DFT-PBE predicts that VO (space group I4/mmm, #139) (sheared by +5.4% between the [110] and [001] axes) has a density of electronic states g(E) within roughly 0.4 eV on either side of the Fermi level of 0.530 states/eV per atom, a maximum local spin moment of 2.002 Bohr magnetons, an E$_{strain}$ of -0.832 meV atom⁻¹ and a shearing stress (τ) of -0.414 GPa. DFT-r2SCAN predicts that MoTa$_{3}$O$_{8}$ (space group Cm, #8) (under an applied pressure of 6 GPa) has a density of electronic states g(E) within roughly 0.4 eV on either side of the Fermi level of 0.208 states/eV per atom. DFT-PBEsol gives CuAl$_{2}$O$_{2}$S$_{2}$ (space group Imma, #74) a density of electronic states g(E) within roughly 0.4 eV on either side of the Fermi level of 0.273 states/eV per atom. DFT-PBEsol gives CrVO4-type PVO4 (space group Cmcm) (spins ferromagnetic) (remark: doubtful) a density of electronic states g(E) within roughly 0.4 eV on either side of the Fermi level of 0.451 states/eV per atom and a spin polarization near E$_{F}$ of 99.96 %. BLYP predicts that Cu$_{12}$AlZnBi$_{2}$ (space group P$\bar{6}$m2, #187) (-2.4% strain along [11$\bar{2}$0], no Poisson relaxation) has a density of electronic states g(E) within roughly 0.4 eV on either side of the Fermi level of 0.299 states/eV per atom. GFN1-xTB (tight binding) gives LiTi$_{2}$O$_{4}$ spinel (under biaxial strain of +1.5% in the (001) plane, other dimensions fixed) a density of electronic states g(E) within roughly 0.4 eV on either side of the Fermi level of 0.520 states/eV per atom, an E$_{strain}$ of 3.458 meV atom⁻¹ and a mean in-plane stress σ$_{∥}$ (positive = tensile) of 4.175 GPa. DFT-PBEsol predicts that CoPd (space group R$\bar{3}$m, #166) has a density of electronic states g(E) within roughly 0.4 eV on either side of the Fermi level of 1.203 states/eV per atom, a spin polarization near E$_{F}$ of -73.87 % and a maximum local spin moment of 1.994 Bohr magnetons. In experiments on CoPd (alloy, Fm-3m), the ordered moment is 2 μB (for Co, neutron diffuse scattering). DFT (LDA) predicts that SbB5N6 (space group P-6m2) (on the lattice of AlB5N6) has a density of electronic states g(E) within roughly 0.4 eV on either side of the Fermi level of 0.086 states/eV per atom. DFT (LDA) predicts that Cr$_{3}$SnO$_{8}$ (space group Pmmm, #47) has a density of electronic states g(E) within roughly 0.4 eV on either side of the Fermi level of 0.373 states/eV per atom, a spin polarization near E$_{F}$ of 96.44 % and a maximum local spin moment of 2.075 Bohr magnetons. DFT-PBE gives MoFe$_{2}$Al (space group I4/mmm, #139) (under biaxial strain of -4.5% in the (001) plane, other dimensions fixed) a density of electronic states g(E) within roughly 0.4 eV on either side of the Fermi level of 0.756 states/eV per atom, a maximum local spin moment of 0.740 Bohr magnetons, an E$_{strain}$ of 81.53 meV atom⁻¹ and a mean in-plane stress σ$_{∥}$ (positive = tensile) of -24.41 GPa. DFT-PBE gives TaReS$_{2}$Te$_{2}$ (space group Imm2, #44) (under biaxial strain of +3% in the (010) plane, other dimensions fixed) a density of electronic states g(E) within roughly 0.4 eV on either side of the Fermi level of 0.518 states/eV per atom. DFT-r2SCAN gives Ru$_{2}$IrNiSi$_{8}$ (space group P2/m, #10) (under biaxial strain of +1% in the (001) plane, other dimensions fixed) a density of electronic states g(E) within roughly 0.4 eV on either side of the Fermi level of 0.405 states/eV per atom, an E$_{strain}$ of 3.019 meV atom⁻¹ and a mean in-plane stress σ$_{∥}$ (positive = tensile) of 3.447 GPa. DFT-PBEsol predicts that Ba$_{3}$TaTi$_{2}$O$_{9}$ (space group P4/mmm, #123) has a density of electronic states g(E) within roughly 0.4 eV on either side of the Fermi level of 0.184 states/eV per atom. DFT-PBEsol predicts that Nb$_{7}$NiSi$_{8}$ (space group Pm, #6) has a density of electronic states g(E) within roughly 0.4 eV on either side of the Fermi level of 0.475 states/eV per atom. revPBE gives Mn$_{3}$InC (space group Pm$\bar{3}$m, #221) (ISPIN = 1) a density of electronic states g(E) within roughly 0.4 eV on either side of the Fermi level of 1.650 states/eV per atom. PBE+D3(BJ) gives TiPt$_{3}$S$_{6}$Se$_{2}$ (space group P3m1, #156) (remark: doubtful) a density of electronic states g(E) within roughly 0.4 eV on either side of the Fermi level of 0.229 states/eV per atom. DFT-PBEsol gives Nb$_{3}$Ti$_{2}$Ge$_{3}$ (space group P6$_{3}$/mcm, #193) a density of electronic states g(E) within roughly 0.4 eV on either side of the Fermi level of 0.880 states/eV per atom. DFT-PBEsol gives In$_{2}$Al$_{4}$N$_{5}$P (space group P3m1, #156) (under biaxial strain of +1% in the (0001) plane, other dimensions fixed) a density of electronic states g(E) within roughly 0.4 eV on either side of the Fermi level of 0.043 states/eV per atom, an E$_{strain}$ of 2.534 meV atom⁻¹ and a mean in-plane stress σ$_{∥}$ (positive = tensile) of 3.124 GPa. DFT (LDA) predicts that BaMg$_{2}$ (space group P6$_{3}$/mmc, #194) has a density of electronic states g(E) within roughly 0.4 eV on either side of the Fermi level of 0.835 states/eV per atom. rev-vdW-DF2 gives Ti$_{2}$Nb$_{3}$WN$_{6}$ (space group P3m1, #156) a density of electronic states g(E) within roughly 0.4 eV on either side of the Fermi level of 0.451 states/eV per atom. LAK predicts that FeCoB (space group Amm2, #38) has a density of electronic states g(E) within roughly 0.4 eV on either side of the Fermi level of 0.576 states/eV per atom, a spin polarization near E$_{F}$ of -46.49 % and a maximum local spin moment of 2.927 Bohr magnetons. WC predicts that Y2Sc5N7 (space group R-3m) has a density of electronic states g(E) within roughly 0.4 eV on either side of the Fermi level of 0.045 states/eV per atom. DFT-PBEsol predicts that Cu$_{3}$Se$_{2}$Te (space group P3m1, #156) has a density of electronic states g(E) within roughly 0.4 eV on either side of the Fermi level of 0.352 states/eV per atom. DFT-PBE gives ordered Hf$_{1.5}$Zr$_{0.5}$NbN$_{3}$ (space group P3m1, #156) (biaxially strained by -1.2% in the (0001) plane) a density of electronic states g(E) within roughly 0.4 eV on either side of the Fermi level of 0.374 states/eV per atom and a mean in-plane stress σ$_{∥}$ (positive = tensile) of -4.672 GPa.